We ran PBE on CoIrNi (P3m1) (+4.5% shear strain between [0001] and [11-20]) (remark: doubtful) and found that its magnetization M is 0.0 μ_B/atom. When a sheet of GeSc2Se2Te2 (+0.5% biaxial strain in its plane) is calculated with r²SCAN, the mean density of states in a window of roughly ±0.2 eV centred on E_F is 0.234 states/eV per atom. When In5AlN6 (P3m1) is calculated with PBEsol, the second-order elastic constant C44 is 50.63 GPa, the Poisson's ratio (Voigt–Reuss–Hill average) is 0.322, the theoretical Vickers hardness (H_v, empirical model) is 8.736 GPa, the aggregate compressional wave velocity V_P is 5.831 km/s, the transverse acoustic velocity v_T in polycrystalline form is 2.988 km/s and the Debye temperature (elastic) is 407.4 K. When trimagnesium diantimonide (P-3m1) (-0.8% uniaxial strain along [0001]) is calculated with PET-OMat-S (machine-learned potential) (remark: without LO-TO splitting), the ω_max(Γ) is 239 cm⁻¹. When TaTiRu2Co2 (Imm2) is calculated with r²SCAN, the mean density of states in a window of roughly ±0.2 eV centred on E_F is 1.137 states/eV per atom. When ScAl3N4 (Pmm2) (on the lattice of GaAl3N4) is calculated with PET-MAD-S 1.6 (machine-learned potential) (remark: without LO-TO splitting), the ω_max(Γ) is 825 cm⁻¹. When ZnPdMg2 (P4/mmm) (-0.5% uniaxial strain along [001]) is calculated with revPBE (remark: without LO-TO splitting), the ω_max(Γ) is 274 cm⁻¹. When layered MnLi2O3 (C2/m) (-1.5% uniaxial strain along [100]) is calculated with RPBE (remark: not the ground state), the calculated band gap is 1.6 eV. When unstrained MnLi2O3 (C2/m) is measured, the optical gap is 2.03 eV (roughly, at an unstated temperature, from the optical absorption edge).